Computed values

When MnBi2O6 (P-31m) is calculated with GGA-PBEsol (remark: not the ground state), the bulk modulus is 160 GPa.
When Sr2SiO4 (P21/m) is calculated with GGA-PBEsol, the bulk modulus is 66 GPa.
We ran MACE-MPA-0 (machine-learned potential) on In2Au3P5 (R3m) and found that its bulk modulus is 61 GPa.
We ran SevenNet-l3i5 (machine-learned potential) on In2Al2P3Sb (Cm) and found that its bulk modulus is 58 GPa.
We ran GGA-PBEsol on Y5In (P4/mmm) and found that its bulk modulus is 47 GPa.
We ran HSEsol on La3As2P (P-3m1) and found that its bulk modulus is 76 GPa.
We ran GGA-PBEsol on Sc2Ru3Sn (P-3m1) and found that its bulk modulus is 177 GPa.
When Zr3TaC2N2 (R-3m) is calculated with HSE06 hybrid DFT, the bulk modulus is 281 GPa.
We ran HSE06 hybrid DFT on ZnNi2Ga (P4/mmm) (remark: doubtful: it relaxed to a cell whose proportions differ from the given one's by over 8%) and found that its bulk modulus is 158 GPa.
When Mg4Cu3AgSb4 (P-43m) is calculated with PET-OMAD-S (machine-learned potential), the bulk modulus is 67 GPa.
When Na2RaSnSe4 (I-42m) is calculated with GGA-PBEsol, the bulk modulus is 28 GPa.
When ordered Cd0.25Zn0.75Se0.25S0.75 (Amm2) is calculated with GGA-PBEsol, the bulk modulus is 69 GPa.
When CdPbPAs (R3m) is calculated with PET-OMAD-S (machine-learned potential), the bulk modulus is 47 GPa.
We ran r2SCAN meta-GGA on hexagonal molybdenum phosphide and found that its bulk modulus is 230 GPa. Experiment gives it a bulk modulus of 213 GPa (WC-type hexagonal, powder, 300 K, high-pressure synchrotron XRD).
When CaGa2S2Te2 (C2) is calculated with DFT-LDA, the bulk modulus is 35 GPa.
When YScCdAg (F-43m) is calculated with PET-OMat-S (machine-learned potential), the bulk modulus is 65 GPa.
When ordered Ga0.5Al0.5Sb (Pmn21) is calculated with PET-OMat-S (machine-learned potential), the bulk modulus is 46 GPa.
When Ca3ZnO4 (Cmmm) is calculated with rigid-ion Morse (force field), the bulk modulus is 126 GPa.
When Mg6Ga3Si2Ge (C2) is calculated with r2SCAN meta-GGA, the bulk modulus is 62 GPa.
We ran SOGGA on RuPdP (F-43m) and found that its bulk modulus is 246 GPa.
When CuZr2N (R-3m) is calculated with PET-OMat-S (machine-learned potential), the bulk modulus is 132 GPa.
We ran GGA-PBEsol on BaAgSn (P4/nmm) and found that its bulk modulus is 37 GPa.
We ran GGA-PBEsol on RbMgBiCl6 (P312) and found that its bulk modulus is 15 GPa.
We ran PET-OMat-S (machine-learned potential) on ordered Zr0.5Ti0.5W2Mo3 (C2/m) and found that its bulk modulus is 231 GPa.